- orthorhombic FeIrNi2 (Pmm2, orthorhombic), +1.5% uniaxial strain along [010]: MACE-MPA-0 (machine-learned potential) cell volume per atom 12.3 Å³ per atom
- tetragonal SnSi2 (I-4m2, tetragonal), +0.8% biaxial strain in the (110) plane: DFT-PBEsol cell volume per atom 24.6 Å³ per atom
- orthorhombic BN (Fmm2, orthorhombic), +1.2% biaxial strain in the (010) plane: DFT (LDA) frequency of the lowest Γ-point optical mode (negative values denote imaginary frequencies) 737.4 cm^-1
- orthorhombic Ti2NiB2 (Cmcm, orthorhombic): DFT-PBE heat of formation -0.70 eV per atom
- monoclinic PtAs2 (C2/c, monoclinic): DFT-PBE heat of formation -0.30 eV per atom [measured: PtAs2 (Pa-3): formation enthalpy -176 kJ/mol (give or take 0.051, at 298 K, from decomposition pressures by torsion effusion)]
- rhombohedral SbGaAs2 (R3m, rhombohedral): DFT-PBE frequency of the lowest Γ-point optical mode (negative values denote imaginary frequencies) 28.93 cm^-1
- orthorhombic AgInO2 (Pmma, orthorhombic): DFT-PBE crystallographic density Dx 6.646 g/cm³, mean NN distance 2.178 Å, unit cell dimension a 4.354 Å, unit-cell edge length b 3.612 Å, unit-cell parameter c 8.093 Å, ⟨d⟩ from the In site to its 4 NNs 2.160 Å
- CdI2-type HfSe2, +1.5% shear strain between [11-20] and [0001]: WC calculated energy gap 0.17 eV [measured: HfSe2 (P-3m1): band gap 1.13 eV (n-type)]
- tetragonal Mn6Ga2CN (P4/mmm, tetragonal), -2.25% uniaxial strain along [001]: rSCAN net magnetization 1.68 μB/atom
- L10 FeNi (P4/mmm): EAM (force field) (remark: without LO-TO splitting) top zone-centre optical mode 297 cm^-1
- rhombohedral Mg2SnGeO6 (R3, rhombohedral): DFT-PBEsol Voigt–Reuss–Hill shear modulus 87.87 GPa, polycrystalline Young's modulus (Hill) 223.2 GPa, stiffness matrix element C11 319.2 GPa, stiffness matrix element C12 130.6 GPa, stiffness matrix element C13 81.78 GPa
- trigonal TiTa2WCo8 (P3m1, trigonal): DFT-PBEsol electronic density of states near the Fermi level (within about 0.4 eV) 1.444 states/eV per atom, electron spin polarization in an energy window around EF -5.01 %, maximum local spin moment 0.365 Bohr magnetons
- trigonal InAlNSb (P3m1, trigonal): DFT-r2SCAN cell volume per atom 21.6 Å³ per atom
- MgGeP2 (I-42d), on the lattice of MgSiP2: GLLB-SC hole conductivity effective mass (directional harmonic mean) 0.330 m_e
- orthorhombic BaCd2S3 (Cmmm, orthorhombic), on the lattice of SrCd2S3: PBE+D3 calculated energy gap 0.00 eV
- hexagonal Pd2Ni2GeSi (P-6m2, hexagonal): MACE-MPA-0 (machine-learned potential) frequency of the lowest Γ-point optical mode (negative values denote imaginary frequencies) -80.84 cm^-1